{"compound": "Ti₃N₂O", "space_group": "No. 12", "method": "r²SCAN", "bulk elastic modulus [GPa]": 265}
{"compound": "Ta₄ZnGaC₂", "space_group": "No. 187", "method": "PET-OMAD-S (machine-learned potential)", "bulk elastic modulus [GPa]": 182}
{"compound": "CdHfRh₄Zn₂", "space_group": "No. 123", "method": "PET-MAD-S 1.6 (machine-learned potential)", "bulk elastic modulus [GPa]": 175}
{"compound": "MnFePd2", "space_group": "I4/mmm", "method": "GGA-PBEsol", "remark": "not the ground state; doubtful: it relaxed to a cell whose proportions differ from the given one's by over 8%", "bulk elastic modulus [GPa]": 168}
{"compound": "C₅H₄I₂OS₂", "space_group": "No. 15", "method": "rVV10", "bulk elastic modulus [GPa]": 15}
{"compound": "CsK₂I₃", "space_group": "No. 164", "method": "vdW-DF-cx", "bulk elastic modulus [GPa]": 12}
{"compound": "Ga₃PAs₂", "space_group": "No. 164", "method": "GGA-PBEsol", "bulk elastic modulus [GPa]": 87}
{"compound": "Hf₂ZrTiN₄", "space_group": "No. 47", "method": "GGA-PBEsol", "bulk elastic modulus [GPa]": 279}
{"compound": "ScAgZn₆", "space_group": "No. 123", "method": "SevenNet-0 (machine-learned potential)", "remark": "doubtful: it relaxed to a cell whose proportions differ from the given one's by over 8%", "bulk elastic modulus [GPa]": 81}
{"compound": "alpha-O", "space_group": "C2/m", "system": "started as C2/c", "method": "DFT-LDA", "bulk elastic modulus [GPa]": 8, "measured": "bulk modulus = 3.6 GPa (at 8 K, from the isothermal compressibility)"}
{"compound": "Rb₄AuI₂Cl", "space_group": "No. 74", "method": "PET-OMat-S (machine-learned potential)", "bulk elastic modulus [GPa]": 9}
{"compound": "MgIrRuCoC", "space_group": "Pmmm", "method": "MACE-MPA-0 (machine-learned potential)", "bulk elastic modulus [GPa]": 210}
{"compound": "ZrCrP", "space_group": "No. 62", "method": "r²SCAN", "bulk elastic modulus [GPa]": 147}
{"compound": "NiPdGe₂", "space_group": "No. 11", "method": "PET-OMat-S (machine-learned potential)", "bulk elastic modulus [GPa]": 122}
{"compound": "Ag₂Se", "space_group": "No. 224", "method": "SOGGA11", "bulk elastic modulus [GPa]": 22}
{"compound": "β-Cr₂N", "space_group": "No. 162", "method": "GGA-PBEsol", "bulk elastic modulus [GPa]": 316, "measured": "bulk modulus = 275 GPa"}